β1-K₂ThF₆ | hybrid DFT (HSE06) | total magnetic moment per atom: 0.00 μB per atom
Na₂MgHg₃ (space group P6₃/mmc) | DFT (r2SCAN) | total magnetic moment per atom: 0.00 μB per atom
Ti3Ge (space group Pm-3n) | DFT-PBE | total magnetic moment per atom: 0.00 μB per atom
K₂CrH₂O (space group Immm) | DFT (r2SCAN) | enthalpy of formation: -0.78 eV atom⁻¹
A15 Mo₃Ga (space group Pm3̄n) | DFT-PBE | G: 118 GPa | Young's modulus: 302 GPa
Na₃AuO₂ (space group P4₂/mnm) | DFT (r2SCAN) | total magnetic moment per atom: 0.00 μB per atom
Si₂O₂NF (space group P2₁) | PBE0 | Eg (PBE0): 7.63 eV
Tl₂NiF₄ (space group I4/mmm) | r²SCAN+U | theoretical density: 7.83 g/cm3 | energy relative to competing phases: -13 meV per atom
Cs2MgSi4 (space group I222) | DFT (r2SCAN) | theoretical density: 2.27 g/cm3 | energy relative to competing phases: 164 meV per atom | E_coh: 3.08 eV atom⁻¹
Cs₂VF₆ (space group I4/mmm) | r²SCAN+U | theoretical density: 3.94 g/cm3 | energy relative to competing phases: -40 meV per atom
KMgBe3F9 (space group P-6) | DFT (r2SCAN) | volume: 12.9 Å^3/atom
HfPd6Tl (space group P-6m2) | DFT (r2SCAN) | compression modulus: 170 GPa
CuCoSe2Br4 (space group C2) | r²SCAN+rVV10 | theoretical VBM–CBM gap: 0.57 eV
CsAgSiCl₆ (space group P2₁) | DFT (r2SCAN) | volume: 30.0 Å^3/atom
LiLa₄RhO₈ (space group Cmmm) | DFT (r2SCAN) | total magnetic moment per atom: 0.00 μB per atom
ZrPdAl (space group P6̄2c) | DFT (r2SCAN) | total magnetic moment per atom: 0.00 μB per atom
Na4In3I13 (space group R3m) | DFT-PBE | total magnetic moment per atom: 0.00 μB per atom
CsCuP₂S₆ (space group C2) | r²SCAN+rVV10 | total magnetic moment per atom: 0.00 μB per atom
Na₂Mg₃C₆Cl₈ (space group P3̄m1) | r²SCAN+rVV10 | total magnetic moment per atom: 0.00 μB per atom
Mn₂ScNbO₆ (space group R3) | DFT (r2SCAN) | min(donor d weight at VB edge, acceptor d weight at CB edge): 60 %
YTaCo4Sn2 (space group I41/amd) | DFT (r2SCAN) | total magnetic moment per atom: 0.50 μB per atom
Li₃LuO₃ (space group P2₁/c) | the Bethe-Salpeter equation (on r²SCAN's bands) | lowest singlet exciton binding energy from the Bethe–Salpeter equation: 1.309 eV | first bright exciton energy above S1: 32 meV | offset above S1 of the lowest singlet exciton that is not optically dark: 0.000 meV | total oscillator strength per unit volume of the lowest-energy bright exciton: 0.93 per nm³ | oscillator strength of the first bright exciton along its strongest polarization direction: 2.8 per nm³ | singlet–triplet exchange splitting of the lowest exciton: 170.2 meV
Y13Rh4Bi9Te4 (space group R3) | DFT (r2SCAN) | total magnetic moment per atom: 0.00 μB per atom
YSc₂Te₂Br₅ (space group P1̄) | r²SCAN+D4 (remark: the crystal is unstable) | ΔE for Br(s) release: 1.45 eV atom⁻¹
Li₂AlRhS₄ (space group P2₁/m) | DFT (r2SCAN) | volume: 17.0 Å^3/atom
La₃MgAlS₇ (space group P6₃) | hybrid DFT (HSE06) | enthalpy of formation: -2.08 eV atom⁻¹
Na₂SiO₃ (space group Cmc2₁) | DFT (r2SCAN) | volume: 12.7 Å^3/atom [experiment: volume 12.58 Å³/atom (diffraction)]
Pb₂SnF₆ (space group Cm) | DFT (r2SCAN) | theoretical density: 6.82 g/cm3 | E_coh: 4.04 eV atom⁻¹
PtZrSe₂S₂ (space group R3̄m) | hybrid DFT (HSE06) | theoretical VBM–CBM gap: 0.94 eV
MnFeCo (space group P4/nmm) | DFT (r2SCAN) | volume: 12.1 Å^3/atom
Na₂SrAsH (space group P4/mbm) | hybrid DFT (HSE06) | enthalpy of formation: -0.64 eV atom⁻¹
GdMg₂Cu₃ (space group P4/mmm) | DFT (r2SCAN) | enthalpy of formation: -0.05 eV atom⁻¹